Simulation summary

GGA-PBEsol run on NaCl-type SnSb finished: volume = 28 Å³ per atom [experiment: volume = 28.79 Å³/atom (diffraction)]
DFT-LDA run on ordered Sc0.5In0.25Al0.25N (space group Pmmm, #47) finished: lowest optical phonon at the zone centre (negative if imaginary) = 42.16 cm⁻¹
GGA-PBE run on Zn4InGaO7 (space group P63/mmc), -1.2% biaxial strain in the (0001) plane finished: strain normal to the (0001) plane = 0.997 %
GGA-PBEsol run on GaBAs2 (space group R3m, #160) finished: energy of formation = 0.0 eV per atom
r2SCAN+rVV10 run on LaYTa2S8 (space group Cm, #8) finished: hole mass (harmonic mean over directions) = 2.216 m_e
HSE06@PBE run on ordered GaTe0.5Se0.5 (space group P-6m2, #187) finished: calculated smallest direct gap = 0.750 eV [experiment: GaTe0.5Se0.5 (alloy, monoclinic, C2/m): band gap = 1.8 eV (nanostructure, photoluminescence)]
PBE+D3(BJ) run on Ag5CuIn2 (space group Pm, #6) finished: volume = 17 Å³ per atom
r²SCAN run on C15 CaAl2 (space group Fd-3m) finished: density of states within about 0.2 eV of the Fermi level = 0.409 states/eV per atom, melting point = 1437 K [experiment: melting point = 1352 K]
DFT-LDA run on In3GaN4 (space group P63mc), +2% biaxial strain in the (10-10) plane finished: lattice constant c = 5.653 Å, density = 6.816 g/cm³, mean distance to the nearest neighbour = 2.023 Å, shortest distance from Ga to its first shell of neighbours = 1.947 Å, longest distance from Ga to its first shell of neighbours = 1.970 Å, strain normal to the (10-10) plane = -1.694 %
r²SCAN run on Cd2CoWO6 (space group P21/c, #14) finished: largest spin moment on one atom = 2.710 μB
Stillinger-Weber (force field) run on ordered CdS0.2Se0.4Te0.4 (space group R3m, #160), ε_[0001] = +1%, uniaxial finished: volume = 30 Å³ per atom
PBE+D3(BJ) run on MgZn2SeTe2 (space group Imm2) finished: calculated smallest direct gap = 1.478 eV